Within PBE, a 2D form of MoO3 (remark: doubtful) is found to have a calculated E_g of 1.92 eV. Within PBEsol, trigonal C7Si5 in P3m1, no. 156 is found to have a ΔE_f of 0.41 eV atom⁻¹. cubic PdAg2Sn in Fm-3m, no. 225 was studied in PBE, where its density equals 9.938 g/cc, its mean nearest-neighbor separation equals 2.881 Å, its cell length a equals 6.654 Å and its average nearest-neighbor distance at the 8-coordinate Pd site equals 2.881 Å. Within r²SCAN, tetragonal Fe5Co4Pt in P4/mmm, no. 123 is found to have a V/N of 12.0 Å³ per atom. Within PBEsol, tetragonal CdAgCu2 in P4/mmm, no. 123 (remark: doubtful) is found to have a mean nearest-neighbor separation of 2.707 Å. Al3InP4 in Amm2 (+0.75% uniaxial strain along [100]) was studied in PBE, where its static dielectric constant κ equals 11.3. Within PET-OMat-S (machine-learned potential), Co3Pd in P-6m2 is found to have an incompressibility of 179 GPa. cubic LaAlO3 (-2% strain applied along the [110] axis) was studied in PET-OMAD-S (machine-learned potential) (remark: without LO-TO splitting), where its maximum zone-center phonon frequency (no LO-TO splitting) equals 688 cm-1. Within GFN1-xTB (tight binding), trigonal WSeS in P-3m1, no. 164 (-1.2% strain applied along the [1-100] axis) is found to have a directionally averaged hole effective mass (harmonic mean) of 1.139 m₀, a strain energy per atom of 1.564 meV per atom and a uniaxial stress (tension positive) of -2.370 GPa. Within r²SCAN, orthorhombic NaLa4FeO8 in Cmmm, no. 65 is found to have a largest atomic spin magnetic moment of 4.060 μB. cubic fluorite SnO2 was studied in PW91, where its V/N equals 11.2 Å³ per atom. Experimentally, SnO2 (P42/mnm) has a volume of 11.92 Å³/atom (diffraction). Within r2SCAN+rVV10, trigonal Ge2SbGaTe5 in P3m1, no. 156 is found to have a DOS within ~0.2 eV of E_F of 0.251 states/eV per atom. Within MACE-MPA-0 (machine-learned potential), monoclinic HfZrCN in P2_1/m, no. 11 (+3.38% shear deformation between [100] and [010]) is found to have a strain energy per atom of 7.697 meV per atom and a σ_shear of 5.899 GPa. In3AlN4 in Cm was studied in PBE0@PBE, where its calculated smallest direct gap equals 1.974 eV. LaPd2 in P6/mmm (+1% biaxial strain in the (0001) plane) was studied in PBEsol+SOC, where its calculated E_g equals 0.00 eV. monoclinic SnSi2O6 in C2, no. 5 (biaxial ε_∥ = +0.8%, (001) plane) was studied in PBE, where its directionally averaged hole effective mass (harmonic mean) equals 2.825 m₀. Within PBE, face-centered cubic Pd is found to have a DOS within ~0.2 eV of E_F of 2.228 states/eV per atom, a mean magnitude of the group velocity on the Fermi surface of 2.784 10⁵ m/s, a Voigt–Reuss–Hill shear modulus of 44.74 GPa, an aggregate Young's modulus Y (VRH) of 123.3 GPa, an elastic stiffness c11 of 201.1 GPa and an elastic stiffness c12 of 152.4 GPa. In the lab, it shows a shear modulus of 43 GPa (polycrystal, 298 K, coarse-grained, ultrasonic), a Young's modulus of 117 GPa (fcc), a C11 of 234.1 GPa (fcc, 0 K) and a C12 of 175.2 GPa (280 K). tetragonal EuPd2Sn2 in P4/nmm, no. 129 (biaxial ε_∥ = -0.75%, (100) plane) was studied in PBEsol, where its magnetization M equals 1.38 μB/atom. W3C in Pnma (-1.6% biaxial strain in the (010) plane) was studied in r²SCAN, where its DOS within ~0.4 eV of E_F equals 0.402 states/eV per atom, its strain energy per atom equals 13.09 meV per atom and its ⟨σ_∥⟩ (tension positive) equals -9.912 GPa. rhombohedral SnZnSe2 in R3m, no. 160 was studied in rev-vdW-DF2, where its cell length a equals 3.992 Å, its density equals 5.135 g/cc and its mean nearest-neighbor separation equals 2.562 Å. A 2D form of Pb3Ge5S3Se5 (fixed Sn3Ge5S3Se5 cell) was studied in optB88-vdW (remark: doubtful), where its conduction band minimum below the vacuum level equals 4.44 eV. cubic ordered Si0.625Ge0.375 in P-43m, no. 215 was studied in Tersoff (force field), where its V/N equals 21.0 Å³ per atom. rhombohedral Ga2NP in R3m, no. 160 (-1.6% strain applied along the [0001] axis) was studied in PBEsol, where its strain averaged over the two transverse directions equals 0.381 %. monoclinic Hf2Ge3O10 in C2/m, no. 12 was studied in LAK, where its conduction-band effective mass equals 0.38 m₀. Within LDA, trigonal CdGeN2 in P3m1, no. 156 is found to have a V/N of 13.2 Å³ per atom. Within SevenNet-0+D3(BJ) (machine-learned potential), rhombohedral ScIn2GaO6 in R-3, no. 148 (R-3 configuration, 0% heteroatomic pairs) is found to have a ΔE relative to the R3 configuration of -5.835 meV per atom. Within PBEsol, β-Ge3N4 in P63/m is found to have a V/N of 12.4 Å³ per atom. Within r2SCAN+D3(BJ), rhombohedral CdCl2 in R-3m, no. 166 (biaxial ε_∥ = -0.75%, (0001) plane) is found to have a cell length a of 3.813 Å, a cell parameter along the c axis of 17.50 Å, a density of 4.143 g/cc, a mean nearest-neighbor separation of 2.637 Å, a minimum first-shell distance around Cl of 2.637 Å and a maximum distance from Cl to its first-shell neighbors of 2.637 Å. When unstrained CdCl2 (CdCl2 type, R-3m) is measured, a = 3.854 Å. When unstrained CdCl2 (R-3m) is measured, the density is 4.08 g/cm³. Within PBE, monoclinic Hg2CdTe3 in C2, no. 5 (biaxial ε_∥ = +2.4%, (001) plane) is found to have a strain energy per atom of 2.634 meV per atom and a ⟨σ_∥⟩ (tension positive) of 0.553 GPa. kesterite Cu2ZnSnSe4 in I-4, no. 82 was studied in LAK, where its calculated smallest direct gap equals 0.368 eV. Experimentally, it has a band gap of 1.05 eV (kesterite, 300 K, direct). A 2D form of HfSnSe4 was studied in PBEsol, where its work function φ equals 5.80 eV. Within PBEsol, tetragonal HfSiSe in P4/nmm, no. 129 is found to have a V/N of 17.6 Å³ per atom. In experiments on it, the volume is 18.27 Å³/atom (diffraction).